Simulation summary

Within PET-OMat-S+D3(BJ) (machine-learned potential), Sb$_2$S$_3$ in #166 is found to have a Voigt–Reuss–Hill shear modulus of 19.93 GPa, a Young's modulus (Voigt–Reuss–Hill average) of 50.99 GPa, a C11 of 81.45 GPa, a C12 of 29.43 GPa, a C13 of 24.61 GPa and a C33 of 44.23 GPa.

Within WC, ordered Zn$_{0.25}$Cd$_{0.75}$Se in #215 is found to have a Voigt–Reuss–Hill shear modulus of 17.62 GPa, a Young's modulus (Voigt–Reuss–Hill average) of 48.03 GPa, a C11 of 72.24 GPa, a C12 of 51.46 GPa and a C44 of 25.10 GPa.

BAl$_2$As$_2$Sb in #8 was studied in MACE-MPA-0+D3(BJ) (machine-learned potential), where its Voigt–Reuss–Hill shear modulus equals 30.54 GPa and its Young's modulus (Voigt–Reuss–Hill average) equals 81.40 GPa.

ZnPb$_4$S$_4$Se in #8 was studied in PET-OMat-S (machine-learned potential), where its Voigt–Reuss–Hill shear modulus equals 14.74 GPa, its Young's modulus (Voigt–Reuss–Hill average) equals 37.22 GPa, its VRH Poisson's ratio equals 0.263, its polycrystalline longitudinal elastic wave velocity v$_l$ equals 2.637 km s⁻¹, its isotropic aggregate V$_S$ equals 1.496 km s⁻¹ and its Debye temperature from elastic wave velocities equals 163.6 K.

Co$_3$IrGeSi$_3$ in #146 was studied in SevenNet-0 (machine-learned potential), where its Voigt–Reuss–Hill shear modulus equals 60.46 GPa, its Young's modulus (Voigt–Reuss–Hill average) equals 163.4 GPa, its C11 equals 258.5 GPa, its C12 equals 142.1 GPa, its C13 equals 140.7 GPa and its C33 equals 284.8 GPa.

VMoC2 in P4/mmm was studied in PET-MAD-S 1.6 (machine-learned potential), where its Voigt–Reuss–Hill shear modulus equals 141.0 GPa, its Young's modulus (Voigt–Reuss–Hill average) equals 360.8 GPa, its C11 equals 440.7 GPa, its C12 equals 262.8 GPa, its C13 equals 119.7 GPa and its C33 equals 566.7 GPa.

PbSe in #139 was studied in rVV10, where its Voigt–Reuss–Hill shear modulus equals 27.37 GPa, its Young's modulus (Voigt–Reuss–Hill average) equals 69.18 GPa and its VRH Poisson's ratio equals 0.264. Experiment gives PbSe (Fm-3m) a shear modulus of 25.3 GPa (300 K, ultrasonic pulse-echo) and a Poisson's ratio of 0.29 (300 K, from measured sound speeds, ultrasonic pulse-echo). Experiment gives PbSe (rock salt, Fm-3m) a Young's modulus of 65.2 GPa (ultrasonic sound velocity).

Cr3Si-type Nb$_3$Si was studied in PW91, where its Voigt–Reuss–Hill shear modulus equals 79.20 GPa, its Young's modulus (Voigt–Reuss–Hill average) equals 207.7 GPa, its C11 equals 324.4 GPa, its C12 equals 112.5 GPa, its C44 equals 65.09 GPa and its VRH Poisson's ratio equals 0.311.

Within r2SCAN+D3(BJ), BeCl$_2$ in #164 is found to have a Voigt–Reuss–Hill shear modulus of 14.28 GPa, a Young's modulus (Voigt–Reuss–Hill average) of 37.77 GPa, an energy per atom referenced to the Ibam structure of 255.2 meV per atom and a VRH Poisson's ratio of 0.323.

Within PBE+D3, Cs$_2$GeF$_6$ in #225 is found to have a Voigt–Reuss–Hill shear modulus of 5.24 GPa, a Young's modulus (Voigt–Reuss–Hill average) of 14.15 GPa, a C11 of 23.30 GPa, a C12 of 12.07 GPa and a C44 of 5.00 GPa.

TiPbBa$_2$O$_6$ in #225 was studied in r2SCAN+rVV10, where its Voigt–Reuss–Hill shear modulus equals 92.61 GPa, its Young's modulus (Voigt–Reuss–Hill average) equals 231.9 GPa, its C11 equals 280.3 GPa, its C12 equals 93.57 GPa and its C44 equals 92.11 GPa.

Within PET-OMat-S (machine-learned potential), TiMoSr$_2$O$_6$ in #123 is found to have a Voigt–Reuss–Hill shear modulus of 80.21 GPa, a Young's modulus (Voigt–Reuss–Hill average) of 205.5 GPa, a C11 of 281.4 GPa, a C12 of 107.8 GPa, a C13 of 89.84 GPa and a C33 of 272.8 GPa.

Sn3GeSi2N8 in Pm was studied in SevenNet-0 (machine-learned potential), where its Voigt–Reuss–Hill shear modulus equals 44.16 GPa, its Young's modulus (Voigt–Reuss–Hill average) equals 117.6 GPa, its VRH Poisson's ratio equals 0.332, its empirically estimated Vickers hardness equals 6.668 GPa, its polycrystalline longitudinal elastic wave velocity v$_l$ equals 5.900 km s⁻¹ and its isotropic aggregate V$_S$ equals 2.961 km s⁻¹.

HfZrTiN3 in I4mm was studied in SevenNet-l3i5 (machine-learned potential), where its Voigt–Reuss–Hill shear modulus equals 123.3 GPa, its Young's modulus (Voigt–Reuss–Hill average) equals 317.8 GPa, its C11 equals 420.1 GPa, its C12 equals 208.5 GPa, its C13 equals 143.6 GPa and its C33 equals 429.6 GPa.

Hf4VCr2N7 in C2/m was studied in MACE-MPA-0 (machine-learned potential), where its Voigt–Reuss–Hill shear modulus equals 99.80 GPa, its Young's modulus (Voigt–Reuss–Hill average) equals 260.2 GPa, its VRH Poisson's ratio equals 0.304, its polycrystalline longitudinal elastic wave velocity v$_l$ equals 5.705 km s⁻¹, its isotropic aggregate V$_S$ equals 3.029 km s⁻¹ and its Debye temperature from elastic wave velocities equals 459.6 K.

Within EAM (force field), Co3Pd2 in C2/m is found to have a Voigt–Reuss–Hill shear modulus of 56.58 GPa, a Young's modulus (Voigt–Reuss–Hill average) of 154.2 GPa, a VRH Poisson's ratio of 0.362, a polycrystalline longitudinal elastic wave velocity v$_l$ of 5.095 km s⁻¹, an isotropic aggregate V$_S$ of 2.368 km s⁻¹ and a Debye temperature from elastic wave velocities of 339.2 K.

Within PET-MAD-S 1.6 (machine-learned potential), GaAl2Bi3 in P3m1 is found to have a Voigt–Reuss–Hill shear modulus of 24.02 GPa, a Young's modulus (Voigt–Reuss–Hill average) of 60.95 GPa, a C11 of 82.00 GPa, a C12 of 27.75 GPa, a C13 of 22.13 GPa and a C33 of 87.04 GPa.

Within GGA-PBEsol, Pb$_2$SrBaO$_6$ in #225 (remark: doubtful) is found to have a Voigt–Reuss–Hill shear modulus of 62.72 GPa, a Young's modulus (Voigt–Reuss–Hill average) of 160.2 GPa, a C11 of 234.0 GPa, a C12 of 62.35 GPa, a C44 of 50.74 GPa and a VRH Poisson's ratio of 0.277.

Ag$_2$CuCo in #123 was studied in SevenNet-l3i5 (machine-learned potential), where its Voigt–Reuss–Hill shear modulus equals 44.41 GPa, its Young's modulus (Voigt–Reuss–Hill average) equals 120.6 GPa, its C11 equals 234.5 GPa, its C12 equals 63.30 GPa, its C13 equals 120.2 GPa and its C33 equals 195.0 GPa.

Within r²SCAN, rutile FeF$_2$ is found to have a Voigt–Reuss–Hill shear modulus of 34.87 GPa, a Young's modulus (Voigt–Reuss–Hill average) of 94.85 GPa, a largest atomic spin magnetic moment of 3.683 Bohr magnetons, a VRH Poisson's ratio of 0.360 and a polycrystalline longitudinal elastic wave velocity v$_l$ of 6.068 km s⁻¹. Measurements on it find an ordered moment of 4.05 μB (for Fe, at a low temperature).

La$_4$SbBi$_3$ in #221 was studied in AM05 (remark: doubtful), where its Voigt–Reuss–Hill shear modulus equals 18.54 GPa, its Young's modulus (Voigt–Reuss–Hill average) equals 49.72 GPa, its C11 equals 116.3 GPa, its C12 equals 19.95 GPa, its C44 equals 8.52 GPa and its VRH Poisson's ratio equals 0.341.

Sn3SSe2 in P-3m1 was studied in GGA-PBE (remark: doubtful), where its Voigt–Reuss–Hill shear modulus equals 31.30 GPa, its Young's modulus (Voigt–Reuss–Hill average) equals 77.76 GPa, its C11 equals 89.66 GPa, its C12 equals 24.94 GPa, its C13 equals 36.47 GPa and its C33 equals 77.00 GPa.

Within r²SCAN, In2SbAs in P-4m2 is found to have a Voigt–Reuss–Hill shear modulus of 24.21 GPa, a Young's modulus (Voigt–Reuss–Hill average) of 62.41 GPa, a C11 of 86.20 GPa, a C12 of 24.08 GPa, a C13 of 38.41 GPa and a C33 of 69.80 GPa.

Within PET-OMat-S (machine-learned potential), SnSi$_5$ in #119 is found to have a Voigt–Reuss–Hill shear modulus of 46.98 GPa, a Young's modulus (Voigt–Reuss–Hill average) of 116.7 GPa, a C11 of 145.6 GPa, a C12 of 29.39 GPa, a C13 of 51.72 GPa and a C33 of 121.1 GPa.

Within MACE-MPA-0 (machine-learned potential), Y₂HfTiO₇ in #8 is found to have a Voigt–Reuss–Hill shear modulus of 35.77 GPa, a Young's modulus (Voigt–Reuss–Hill average) of 97.15 GPa, a VRH Poisson's ratio of 0.358, a polycrystalline longitudinal elastic wave velocity v$_l$ of 5.749 km s⁻¹, an isotropic aggregate V$_S$ of 2.705 km s⁻¹ and a Debye temperature from elastic wave velocities of 360.2 K.

Within SevenNet-0 (machine-learned potential), Ba2InNbO6 in Amm2 is found to have a Voigt–Reuss–Hill shear modulus of 51.74 GPa, a Young's modulus (Voigt–Reuss–Hill average) of 132.5 GPa, a VRH Poisson's ratio of 0.280, a polycrystalline longitudinal elastic wave velocity v$_l$ of 5.192 km s⁻¹, an isotropic aggregate V$_S$ of 2.869 km s⁻¹ and a Debye temperature from elastic wave velocities of 383.6 K.

Within PET-MAD-S 1.6 (machine-learned potential), In$_2$YN$_3$ in #164 is found to have a Voigt–Reuss–Hill shear modulus of 95.87 GPa, a Young's modulus (Voigt–Reuss–Hill average) of 241.4 GPa, a C11 of 322.1 GPa, a C12 of 103.6 GPa, a C13 of 82.36 GPa and a C33 of 322.4 GPa.

Within GGA-PBE, half-Heusler SnNiZr in #216 is found to have a Voigt–Reuss–Hill shear modulus of 73.69 GPa, a Young's modulus (Voigt–Reuss–Hill average) of 185.0 GPa, a C11 of 237.9 GPa, a C12 of 70.11 GPa and a C44 of 67.57 GPa. In the lab, SnNiZr (F-43m) shows a shear modulus of 75.1 GPa (half-Heusler, isotropic polycrystal, printed as c44, RUS) and a Young's modulus of 241.1 GPa (half-Heusler, polycrystal, nanoindentation).

Pb$_3$Ga in #225 was studied in PET-OMat-S (machine-learned potential), where its Voigt–Reuss–Hill shear modulus equals 4.06 GPa, its Young's modulus (Voigt–Reuss–Hill average) equals 11.76 GPa, its C11 equals 38.00 GPa, its C12 equals 37.13 GPa, its C44 equals 11.54 GPa and its VRH Poisson's ratio equals 0.448.

PbSn$_3$SeS$_3$ in #74 was studied in SevenNet-l3i5 (machine-learned potential), where its Voigt–Reuss–Hill shear modulus equals 22.43 GPa, its Young's modulus (Voigt–Reuss–Hill average) equals 58.96 GPa, its maximum zone-centre phonon frequency ω$_{max}$ of the modelled cell equals 216.9 1/cm, its energy relative to the P4/mmm ordering equals -2.661 meV per atom, its VRH Poisson's ratio equals 0.314 and its polycrystalline longitudinal elastic wave velocity v$_l$ equals 3.760 km s⁻¹.

Within MACE-MPA-0 (machine-learned potential), W2MoSi6 in C222 is found to have a Voigt–Reuss–Hill shear modulus of 187.4 GPa, a Young's modulus (Voigt–Reuss–Hill average) of 466.1 GPa, a VRH Poisson's ratio of 0.244, a polycrystalline longitudinal elastic wave velocity v$_l$ of 7.974 km s⁻¹, an isotropic aggregate V$_S$ of 4.642 km s⁻¹ and a Debye temperature from elastic wave velocities of 645.3 K.

Within PET-OMat-S (machine-learned potential), Heusler SnFeRu$_2$ is found to have a Voigt–Reuss–Hill shear modulus of 83.86 GPa, a Young's modulus (Voigt–Reuss–Hill average) of 220.6 GPa, a C11 of 282.5 GPa, a C12 of 157.3 GPa, a C44 of 102.0 GPa and a VRH Poisson's ratio of 0.315.